Simulation summary

Crystal & Space group & Case & Functional & Remark & Result & expt. \\
\hline
Zr26MoO54 & Fm-3m & - & DFT (r2SCAN) & - & V/N 10.9 Å³ per atom & - \\
TiV3C & Pnma & (100)-oriented surface & DFT (r2SCAN) & - & surface formation energy 2.76 J/m² & - \\
Ti6CO2 & P-31m & (21-31)-oriented surface & DFT (PBEsol) & - & surface formation energy 2.20 J/m² & - \\
Sr4Bi2O & I4/mmm & - & r²SCAN+rVV10 & - & shear modulus G 30 GPa; modulus of elasticity in tension 72 GPa & - \\
Ba2In2Sb3 & C2/m & (10-1)-oriented surface & RPBE & relaxed again to a volume 8% larger than its try's & RPBE adsorption energy of H 0.18 eV; E_ads of OH (RPBE) -0.38 eV; E_ads(H) − E_ads(OH) (RPBE) 0.56 eV & - \\
Ti2B & R-3m & - & DFT (r2SCAN) & - & formation energy from the elements -0.31 eV per atom & - \\
KBi2CuS4 & Cmc21 & (110)-oriented surface & r²SCAN+rVV10 & - & surface formation energy 0.49 J/m² & - \\
HfWSi & Pnma & - & DFT (r2SCAN) & - & formation energy from the elements -0.66 eV per atom & - \\
C49 zirconium disilicide & - & (021)-oriented surface & DFT (r2SCAN) & - & r²SCAN ΔE_ads(F) -1.539 eV & - \\
NaBiTe2 & R-3m & (0001)-oriented surface & r²SCAN+rVV10 & - & surface formation energy 0.44 J/m² & - \\
MgC20N2F28 & P-1 & (110)-oriented surface & r²SCAN+rVV10 & - & surface formation energy 0.10 J/m² & - \\
Ba2HfS4 & I4/mmm & - & r²SCAN+rVV10 & - & ρ_calc 5.06 g/cm3; energy relative to competing phases 1 meV per atom; crystal binding energy relative to isolated atoms 5.61 eV per atom & - \\
rubidium lanthanum tungstate & C2/m & - & DFT (r2SCAN) & - & ρ_calc 6.77 g/cm3; energy relative to competing phases -25 meV per atom; crystal binding energy relative to isolated atoms 6.38 eV per atom & - \\
double perovskite La2CoIrO6 & - & - & DFT (r2SCAN) & - & calculated energy band gap 0.00 eV & band gap 0.26 eV (thermal activation of resistivity) \\
Pm4HgSe3 & I4/mmm & - & DFT (PBEsol) & 4f moments left out & magnetization M 0.00 Bohr magnetons per atom & - \\
Li18Ta17ReO36 & Cm & - & DFT (r2SCAN) & - & ρ_calc 9.62 g/cm3; energy relative to competing phases 78 meV per atom; crystal binding energy relative to isolated atoms 6.31 eV per atom & - \\